Simulation summary

- delta-SnAu in P6_3/mmc, #194: AM05 volume 22.4 Å^3/atom [observed: volume 22.35 Å³/atom (diffraction)]
- hafnium germanate (HfGeO4) in I4_1/amd, #141: MACE-MPA-0 (machine-learned potential) G_H 76.84 GPa, polycrystalline Young's modulus (Hill) 204.2 GPa, C11 337.7 GPa, C12 81.29 GPa, C13 137.8 GPa, C33 429.7 GPa
- BaCsSb in P4/nmm, #129: HSE ρ 4.058 g/cc, mean nearest-neighbor separation 3.588 Å, lattice parameter a 5.993 Å, c-axis lattice parameter 8.931 Å, average distance from Ba to its 4 nearest neighbors 3.486 Å
- CdSiN2 in I-42d, #122: RS-DDH calculated electronic band gap 3.20 eV
- Co2Ni2In2BiSb in Pm, 1 + 1 superlattice: PET-OMat-S (machine-learned potential) volume 17.8 Å^3/atom
- Co2Ru3Os3Sc4 in R-3m, #166, 2 + 2 superlattice: MACE-MPA-0 (machine-learned potential) volume 16.0 Å^3/atom
- Pd4Ag2ZnHg in Pmma, 2 + 2 superlattice: HSE E_form -0.37 eV/atom
- Pt4Fe2WMo in P4/mmm, #123, 1 + 1 superlattice: AM05 calculated electronic band gap 0.00 eV
- ScAgCuIn in F-43m: HSE density of states N(E) averaged over approximately E_F ± 0.4 eV 0.295 states/eV per atom, G_H 37.25 GPa, polycrystalline Young's modulus (Hill) 98.75 GPa, C11 114.8 GPa, C12 83.99 GPa, C44 66.33 GPa
- W4B3C3 in C2/m, #12, 2 + 2 superlattice: HSE density of states N(E) averaged over approximately E_F ± 0.4 eV 0.244 states/eV per atom
- Sc4InGaS2 in P-3m1, 2 + 2 superlattice: v2-sregTM density of states N(E) averaged over approximately E_F ± 0.4 eV 0.539 states/eV per atom
- VHfSe2S2 in P-3m1, #164, 2 + 2 superlattice: rVV10 E_form -1.04 eV/atom